Relaxed structures from a DFT study of Mg on Hf's site in HfO2 (P42/nmc)

They can include metastable forms and reference structures, such as a clean host or a free molecule. Learned potentials proposed many of the starting structures, and made any amorphous part.

A periodic cell (Hf19MgO40), relaxed in HSE06 with forces of up to 0.10 eV/Å left:
60
Lattice="3.5764 7.1528 -5.2019 3.5764 7.1528 5.2019 7.1528 -3.5764 -5.2019" pbc="T T T"
O 9.82 2.594 -8.069
O 8.063 4.482 -7.577
Hf 6.258 4.518 -6.518
Hf 9.806 4.584 -6.429
O 6.295 2.691 -5.575
O 9.71 2.731 -5.536
O 6.029 6.357 -5.456
O 9.848 6.399 -5.456
O 13.685 9.89 -5.482
O 8.016 1.012 -5.017
O 4.481 4.311 -5.021
O 8.012 4.621 -4.998
O 7.957 8.111 -5.034
O 11.759 8.106 -4.995
Hf 4.454 2.517 -4.003
Hf 8.031 2.815 -3.974
Hf 11.649 6.283 -3.955
Hf 8.075 -0.618 -3.869
Hf 4.466 5.956 -3.866
Hf 8.009 6.405 -3.875
Hf 8.061 9.84 -3.881
Hf 11.642 9.845 -3.901
O 4.556 8.031 -3.657
O 6.232 2.64 -2.961
O 2.7 2.595 -2.902
O 9.814 2.725 -2.938
O 6.268 6.073 -2.879
O 9.796 6.199 -2.878
O 9.855 9.883 -2.918
O 6.302 10.074 -2.907
O 6.285 -0.908 -2.833
O 4.512 0.88 -2.424
O 8.053 0.933 -2.372
O 4.421 4.426 -2.361
O 7.993 4.376 -2.375
O 11.593 7.974 -2.413
O 8.062 8.058 -2.437
O 8.097 11.718 -2.37
O 4.566 8.029 -2.212
Hf 2.762 0.915 -1.403
Hf 6.273 0.981 -1.372
Hf 9.766 4.405 -1.424
Hf 2.611 4.497 -1.295
Hf 6.215 4.539 -1.322
Hf 9.828 7.964 -1.324
Hf 6.308 11.522 -1.297
Mg 6.406 7.971 -1.245
O 2.391 2.607 -0.298
O 6.247 2.711 -0.296
O 10.107 6.117 -0.28
O 6.258 9.739 -0.26
O 6.219 6.218 -0.191
O 4.317 4.449 0.222
O 8.125 4.44 0.199
O 8.251 7.904 0.205
O 4.246 8.053 0.332
Hf 8.071 6.172 1.298
Hf 4.496 6.253 1.293
O 6.312 6.286 2.345
O 4.486 7.997 2.969

A periodic cell (Hf19MgO40, charge +2), relaxed in DD-RSH-CAM with forces of up to 0.15 eV/Å left:
60
Lattice="3.5764 7.1528 -5.2019 3.5764 7.1528 5.2019 7.1528 -3.5764 -5.2019" pbc="T T T"
O 9.811 2.551 -7.979
O 8.08 4.545 -7.542
Hf 6.309 4.532 -6.522
Hf 9.829 4.6 -6.389
O 6.231 2.764 -5.45
O 9.829 2.753 -5.423
O 6.017 6.312 -5.442
O 9.843 6.399 -5.362
O 13.646 9.997 -5.387
O 7.908 8.126 -5.06
O 8.017 1.076 -5.01
O 8.049 4.599 -4.959
O 11.901 8.016 -4.986
Hf 7.997 -0.613 -3.918
Hf 4.595 2.551 -3.904
Hf 8.086 2.825 -3.898
Hf 7.951 6.426 -3.915
Hf 8.231 9.799 -3.863
Hf 11.718 9.802 -3.917
Hf 4.442 5.929 -3.828
Hf 11.492 6.246 -3.787
O 4.453 8.013 -3.696
O 6.303 9.929 -2.938
O 6.296 -0.865 -2.768
O 6.294 2.651 -2.837
O 9.882 2.702 -2.836
O 6.26 6.053 -2.837
O 9.69 6.19 -2.795
O 9.959 9.822 -2.81
O 8.089 8.079 -2.503
O 4.558 0.899 -2.407
O 8.088 0.939 -2.419
O 4.414 4.339 -2.359
O 11.591 7.892 -2.357
O 8.153 11.666 -2.417
O 8.003 4.32 -2.312
O 4.518 7.975 -2.272
O 6.306 9.788 -1.522
Hf 2.75 0.929 -1.444
Hf 6.32 0.917 -1.361
Hf 6.347 11.87 -1.364
Hf 6.216 4.449 -1.294
Hf 9.727 4.534 -1.343
Mg 6.397 7.771 -1.332
Hf 9.79 8.085 -1.304
Hf 2.608 4.535 -1.23
O 2.316 2.628 -0.337
O 6.302 2.634 -0.181
O 6.208 6.147 -0.179
O 9.996 6.232 -0.187
O 4.335 4.388 0.217
O 8.111 7.993 0.168
O 7.791 11.425 0.202
O 8.111 4.452 0.259
O 4.388 8.107 0.289
Hf 4.53 6.243 1.211
Hf 8.062 6.231 1.309
O 6.271 9.59 2.038
O 6.289 6.362 2.35
O 4.427 8.135 3.017

A periodic cell (Hf19MgO40, charge +1, net moment 1 μB), relaxed in DD-RSH-CAM with forces of up to 0.12 eV/Å left:
60
Lattice="3.5764 7.1528 -5.2019 3.5764 7.1528 5.2019 7.1528 -3.5764 -5.2019" pbc="T T T"
O 9.788 2.644 -7.987
O 8.036 4.566 -7.492
Hf 6.279 4.568 -6.447
Hf 9.813 4.594 -6.415
O 6.211 2.717 -5.544
O 9.755 2.768 -5.433
O 6.071 6.399 -5.442
O 9.799 6.414 -5.388
O 13.671 9.932 -5.426
O 7.931 8.19 -5.085
O 7.995 1.072 -5.01
O 4.414 4.36 -5.016
O 11.874 8.015 -4.985
O 7.998 4.609 -4.911
Hf 4.566 2.511 -4.069
Hf 7.93 6.482 -3.952
Hf 8.065 -0.596 -3.903
Hf 8.075 2.818 -3.877
Hf 11.676 9.785 -3.94
Hf 4.427 5.965 -3.817
Hf 11.474 6.243 -3.837
Hf 8.129 9.851 -3.828
O 4.578 8.042 -3.652
O 6.31 10.179 -2.989
O 9.878 2.634 -2.859
O 6.219 2.682 -2.919
O 6.267 6.02 -2.859
O 9.932 9.74 -2.881
O 6.322 -0.908 -2.784
O 9.668 6.213 -2.814
O 8.005 8.089 -2.49
O 4.552 0.887 -2.449
O 8.031 0.985 -2.389
O 4.349 4.391 -2.366
O 11.627 7.871 -2.384
O 8.193 11.676 -2.403
O 8 4.248 -2.258
O 4.572 7.996 -2.223
Hf 2.751 0.957 -1.495
Hf 6.264 0.958 -1.365
Hf 6.332 11.702 -1.4
Hf 6.167 4.461 -1.332
Hf 9.743 4.469 -1.335
Mg 6.41 7.773 -1.298
Hf 9.807 8.014 -1.344
Hf 2.593 4.573 -1.224
O 6.399 9.687 -0.682
O 2.326 2.647 -0.428
O 6.332 2.675 -0.251
O 6.213 6.145 -0.184
O 10.11 6.155 -0.243
O 4.333 4.424 0.202
O 8.25 7.869 0.166
O 8.173 4.443 0.3
O 4.288 8.079 0.299
Hf 4.526 6.256 1.239
Hf 8.08 6.185 1.345
O 6.266 9.546 1.929
O 6.287 6.368 2.342
O 4.425 8.096 2.957

A periodic cell (Hf19MgO40), relaxed in DD-RSH-CAM with forces of up to 0.11 eV/Å left:
60
Lattice="3.5764 7.1528 -5.2019 3.5764 7.1528 5.2019 7.1528 -3.5764 -5.2019" pbc="T T T"
O 9.818 2.588 -8.074
O 8.063 4.487 -7.572
Hf 6.259 4.519 -6.518
Hf 9.803 4.584 -6.425
O 6.296 2.692 -5.58
O 9.707 2.731 -5.542
O 6.032 6.355 -5.46
O 9.848 6.399 -5.461
O 13.68 9.887 -5.484
O 8.017 1.012 -5.012
O 4.48 4.312 -5.017
O 8.017 4.62 -4.995
O 7.955 8.111 -5.028
O 11.758 8.103 -4.991
Hf 4.455 2.517 -4.003
Hf 8.033 2.815 -3.976
Hf 11.647 6.282 -3.954
Hf 8.075 -0.618 -3.868
Hf 4.466 5.955 -3.865
Hf 8.011 6.404 -3.876
Hf 8.06 9.842 -3.884
Hf 11.642 9.844 -3.902
O 4.554 8.031 -3.64
O 6.233 2.638 -2.967
O 2.698 2.59 -2.908
O 9.815 2.729 -2.943
O 6.27 6.062 -2.888
O 9.797 6.199 -2.881
O 9.855 9.885 -2.925
O 6.303 10.082 -2.913
O 6.284 -0.903 -2.837
O 4.511 0.882 -2.42
O 8.053 0.928 -2.369
O 4.419 4.431 -2.358
O 7.994 4.374 -2.37
O 11.592 7.975 -2.407
O 8.062 8.054 -2.433
O 8.098 11.715 -2.365
O 4.565 8.029 -2.213
Hf 2.762 0.915 -1.403
Hf 6.273 0.98 -1.375
Hf 9.767 4.404 -1.425
Hf 2.609 4.499 -1.295
Hf 6.215 4.541 -1.325
Hf 9.827 7.965 -1.323
Hf 6.31 11.52 -1.298
Mg 6.408 7.973 -1.244
O 2.394 2.609 -0.301
O 6.246 2.711 -0.305
O 10.103 6.119 -0.283
O 6.261 9.74 -0.265
O 6.221 6.22 -0.197
O 8.125 4.44 0.205
O 4.319 4.452 0.226
O 8.255 7.907 0.211
O 4.239 8.053 0.34
Hf 8.071 6.173 1.298
Hf 4.495 6.253 1.295
O 6.311 6.288 2.34
O 4.487 7.994 2.976
